DFT results

crystal; symmetry; case; method; remark; result; experiment
tetragonal LiHg₂InSe₂S₂; P4̄; +2% (001) biaxial strain; HSE06; -; theoretical minimum direct band gap 1.471 eV; -
tetragonal Sc₅RhPd₄; P4/mmm; +1% (100) biaxial strain; PBEsol; -; "electronic density of states near the Fermi level (within about 0.2 eV) 0.641 states/eV per atom; average of the two in-plane principal stresses (tension taken as positive) 1.806 GPa"; -
GeSiO4; Fdd2; +1.5% uniaxial strain along [001]; HSE06+BSE; -; "binding energy Eb of the lowest-energy direct exciton 1.277 eV; n_BSE(589 nm) 1.619"; -
orthorhombic WCrNi₆; Pmm2; -; r2SCAN; -; ΔHf -0.02 eV/atom; -
hexagonal scandium(III) phosphate; P6₂22; -; LAK; doubtful: it includes the strain energy of another functional's geometry; ΔHf -3.06 eV/atom; -
rhombohedral Ge₅Si₂; R3m; at a pressure of 6 GPa; GFN1-xTB (tight binding); -; average volume per atom 22.1 Å3/atom; -
orthorhombic niobium(IV) carbide; Immm; -; HSE06; -; ΔHf -0.70 eV/atom; NbC (Fm-3m): formation enthalpy = -138.9 kJ/mol (298 K)
K2ZnS2; Ibam; -; PBEsol; -; theoretical minimum direct band gap 2.711 eV; optical gap = 3.9 eV (powder, diffuse reflectance)
orthorhombic SrPd₂B₂; Fddd; -; PET-OMat-S (machine-learned potential); -; frequency of the lowest Γ-point optical mode (negative values denote imaginary frequencies) 64.72 1/cm; -
HfGeO4; Cmmm; -; PBE0; -; theoretical band-gap energy 3.95 eV; -
cubic ordered Ta₀.₇₅Nb₀.₂₅Co₂Ga; Pm3̄m; non-spin-polarized; PBEsol; -; average volume per atom 12.6 Å3/atom; -
orthorhombic NbTa₂Pt₂Al₄; C222; at a pressure of 4 GPa; HSE06; -; average volume per atom 15.9 Å3/atom; -
monoclinic CCl₃F₃Si; C2/m; -; BEEF-vdW; doubtful; harmonic mean of the directional hole effective masses 3.181 mₑ; -
tetragonal HfMgTi₂P₂; I4mm; -; SevenNet-0 (machine-learned potential); -; "Hill-averaged shear modulus GH 28.99 GPa; polycrystalline Young's modulus (Hill) 80.12 GPa; C11 139.1 GPa; C12 92.68 GPa; C13 97.62 GPa; C33 167.2 GPa"; -
orthorhombic ordered LaCuAs₀.₇₅P₀.₂₅; Imm2; at a pressure of 1.5 GPa; r2SCAN; -; "lattice constant a 4.099 Å; b lattice parameter 17.10 Å; c-axis lattice parameter 7.109 Å; crystal density 7.101 g/cc; average nearest-neighbor distance 2.613 Å; shortest bond length from P to its first coordination sphere 2.298 Å"; -
monoclinic BaCoSeSO₈; Cm; parallel spin configuration; vdW-DF-cx+U; -; highest spin magnetic moment among all atomic sites 2.795 μ_B; -
orthorhombic ordered Hf₀.₅Ti₀.₅Cr₂; Pmma; -4.5% strain applied along the [100] axis; HSE06; -; average volume per atom 13.6 Å3/atom; -
zinc-blende CdSe; F-43m; -; mBEEF; -; average volume per atom 29.3 Å3/atom; CdSe (P63mc): volume = 28.05 Å³/atom (diffraction)
monoclinic In₃AlN₃As; Pm; -2.4% (100) biaxial strain; PBEsol; -; strain energy per atom 14.00 meV/atom; -
Ag7Cd; Fmmm; on the lattice of Ag7In; r2SCAN; -; "electronic density of states near the Fermi level (within about 0.2 eV) 0.255 states/eV per atom; Hill-averaged shear modulus GH 27.46 GPa; polycrystalline Young's modulus (Hill) 75.02 GPa; ν (Hill average) 0.366; polycrystalline longitudinal elastic wave velocity vl 3.584 km s⁻¹; transverse sound velocity vt of the polycrystalline aggregate 1.647 km s⁻¹"; -
orthorhombic Cu₂HgGeSe₃Te; Amm2; -; BEEF-vdW; doubtful: it includes the strain energy of another functional's geometry; ΔHf -0.15 eV/atom; -
orthorhombic Ag₃VSe₄; Imm2; -; PBEsol; -; ΔHf -0.20 eV/atom; -
monoclinic PdNi₂AgIn₆; Pm; -; SevenNet-0 (machine-learned potential); -; frequency of the lowest Γ-point optical mode (negative values denote imaginary frequencies) 33.62 1/cm; -
tetragonal MgIr₂Sn₂; P4/nmm; -; OFR2; -; ΔE relative to P3̄m1 211.4 meV/atom; -
rhombohedral SrAgCl₆; R3̄m; -; PBEsol; -; average volume per atom 25.9 Å3/atom; -
C18H4Cl4N4S4; P-1; -; HSE06+D3; -; theoretical band-gap energy 1.99 eV; -
cubic Fe₁₃Ge₃; Pm3̄m; +0.75% (001) biaxial strain; PBEsol; -; "electronic density of states near the Fermi level (within about 0.4 eV) 0.970 states/eV per atom; electron spin polarization in an energy window around EF -3.02 %; highest spin magnetic moment among all atomic sites 2.487 μ_B; strain energy per atom 0.630 meV/atom; average of the two in-plane principal stresses (tension taken as positive) 1.235 GPa"; -
orthorhombic VSnS₃Se; Ima2; +1% (001) biaxial strain; HSE06; -; theoretical band-gap energy 0.00 eV; -
tetragonal TiIr₄Al₃; P4/mmm; -; r2SCAN; -; "crystal density 13.39 g/cc; average nearest-neighbor distance 2.628 Å; lattice constant a 5.843 Å; c-axis lattice parameter 3.261 Å; mean distance d_avg of the 8 nearest atoms from the Ir site 2.632 Å"; -
monoclinic C₈H₈Br₄; P2₁/c; +2.25% (001) biaxial strain; TPSSh; -; theoretical band-gap energy 4.31 eV; -
tetragonal La₃ScPt₄; P4/mmm; -; HSE03; -; theoretical band-gap energy 0.00 eV; -
trigonal ordered Pb₂SnS₁.₅Te₁.₅; P3m1; -; PBEsol; -; average volume per atom 28.6 Å3/atom; -